| Formula | Symmetry | System | experimental value | Method | Remark | Result |
|---|---|---|---|---|---|---|
| HgGaSSe | - | 2D form | - | DFT (LDA) | - | density of states within about 0.2 eV of the Fermi level 0.320 states/eV per atom |
| In3GaAs3Sb | Amm2 | - | - | DFT (LDA) | - | elastic Debye temperature 241.1 K |
| tetragonal Hf2PdH2 | I4/mmm, tetragonal | +3% (001) biaxial strain | - | SevenNet-l3i5 (machine-learned potential) | - | volume 13 Å³ per atom |
| orthorhombic Ag2CuSn | Pmn21, orthorhombic | - | - | DFT-PBEsol | - | volume 17 Å³ per atom |
| Pb3Si | P3m1 | - | - | DFT-PBEsol | - | density of states within about 0.2 eV of the Fermi level 0.375 states/eV per atom; shear modulus (Hill average) 8.08 GPa; Young's modulus (Hill average) 22.43 GPa; elastic constant C11 44.70 GPa; elastic constant C12 25.47 GPa; elastic constant C13 28.30 GPa |
| trigonal ordered AlAs0.5Sb0.5 | P3m1, trigonal | - | - | HSEsol | - | calculated band gap 0.9 eV |
| matlockite-type BaFBr | P4/nmm | - | optical gap 7.6 eV (excitation spectrum threshold) | DFT-r2SCAN | - | calculated smallest direct gap 5.301 eV |
| GeTiO4 | F-43m | - | - | BLYP | doubtful | mean electron mass 3.52 electron masses |
| BaCaTi2O6 | Imm2 | -1% biaxial strain in the (001) plane | - | MACE-MPA-0+D3(BJ) (machine-learned potential) | - | energy relative to the unstrained cell 2.792 meV/atom; mean in-plane stress, positive in tension -3.718 GPa |
| tetragonal BaTiO2S | P4/mmm, tetragonal | - | - | MACE-MPA-0 (machine-learned potential) | - | shear modulus (Hill average) 61.90 GPa; Young's modulus (Hill average) 156.9 GPa; elastic constant C11 191.3 GPa; elastic constant C12 131.5 GPa; elastic constant C13 47.56 GPa; elastic constant C33 189.9 GPa |
| L12 Pt3Ga | - | - | a = 3.892 Å (γ', AuCu3 type) | DFT-PBEsol | - | density 18.52 g/cm³; mean distance to the nearest neighbour 2.748 Å; lattice constant a 3.887 Å; mean distance from the Ga site to its 12 nearest neighbours 2.748 Å |
| PbAl2Te4 | I422 | - | - | SCAN | - | energy of formation -0.4 eV per atom |
| tetragonal ZrC2 | I41/amd, tetragonal | - | - | MACE-MPA-0 (machine-learned potential) | doubtful: it relaxed to a cell whose proportions differ from the given one's by over 8% | energy of formation 1.7 eV per atom |
| vaterite calcium carbonate (Ama2 model) | - | pressure: 10 GPa | CaCO3 (Ama2) at ambient pressure: volume 12.22 Å³/atom (diffraction) | PET-OMat-S (machine-learned potential) | - | volume 11 Å³ per atom |
| hexagonal TiAs (titanium arsenide) | P63/mmc, hexagonal | -2% (0001) biaxial strain | - | DFT-PBE | - | density of states within about 0.2 eV of the Fermi level 0.443 states/eV per atom; energy relative to the unstrained cell 8.003 meV/atom; mean in-plane stress, positive in tension -3.625 GPa |
| 4H-germanium | - | +2% (0001) biaxial strain | unstrained Ge (Fd-3m): volume 22.64 Å³/atom (298 K, diffraction) | DFT-PBEsol | - | volume 24 Å³ per atom |